With DFT (r2SCAN), we obtain for the (001) surface of CaAg4P2 in P42/mnm (6.1 Å film) a density of states within about 0.2 eV of the Fermi level of 0.175 states/eV per atom.
With DFT (PBEsol), we obtain for the (100) surface plane of RuZn3 in I4/mmm (thickness t = 5.6 Å) a surface energy of 1.94 J/m².
With r2SCAN+D3(BJ), we obtain for an isolated sheet of Re2SSe2Te in P-1 (1-layer slab) a formation energy of -0.37 eV per atom.
Calculations on a thin (001)-oriented layer of IrBiO4 (roughly 7 angstroms thick, using the ordered phase's crystallographic axes, outermost bismuth atoms replaced by phosphorus) with DFT (PBEsol) yield a mean distance to the nearest neighbour of 1.778 Å, a height between the outermost atoms of 7.138 Å and a distance from a replaced site to the nearest atom of the rest of the film of 1.467 Å.
With HSEsol, we obtain for Ir2Si in Pnma a density of states within about 0.4 eV of the Fermi level of 0.339 states/eV per atom.
Experimentally, GeO2 (Pbcn) has a bulk modulus of 256 GPa (powder, diamond-anvil X-ray diffraction). With DFT (PBEsol), we obtain for alpha-PbO2-type GeO2 in Pbcn a bulk modulus of 240 GPa.
Calculations on the Bi_Ge defect in a sheet of TaGeTe4 (substitution level 1/6) with DFT (r2SCAN) (remark: doubtful: the cells may differ in a second way, such as a distortion that only some of them made, so their differences needn't come from the stated change) yield a density of states within about 0.4 eV of the Fermi level of 0.300 states/eV per atom.
Calculations on PtTeSe4 in P-1 with rVV10 yield a bulk modulus of 37 GPa.
With DFT (PBEsol), we obtain for the V_Zr^{0} defect in ZrTi2N3 in P-3m1 (48-atom host supercell) a density of states within about 0.4 eV of the Fermi level of 0.362 states/eV per atom.
With evGW@r2SCAN, we obtain for Co4AsP3S4 in Cm (remark: doubtful) a computed band gap of 1.42 eV.
Calculations on the Br_I defect (site 1 of 3) in CsBe2I5 in C2 (substitution level 1/20) with r2SCAN+D3(BJ)-ATM (remark: doubtful: it includes the strain energy of another functional's geometry) yield a substitution energy of -0.59 eV.
Calculations on the Ta_Pb defect in rock-salt PbSe (substitution level 1/16) with DFT (r2SCAN) (remark: doubtful: the moment doesn't fit the electron count, so bands are partly filled on this k-mesh) yield a net spin moment of the cell of 2 μB and a largest spin moment on one atom of 1.393 μB.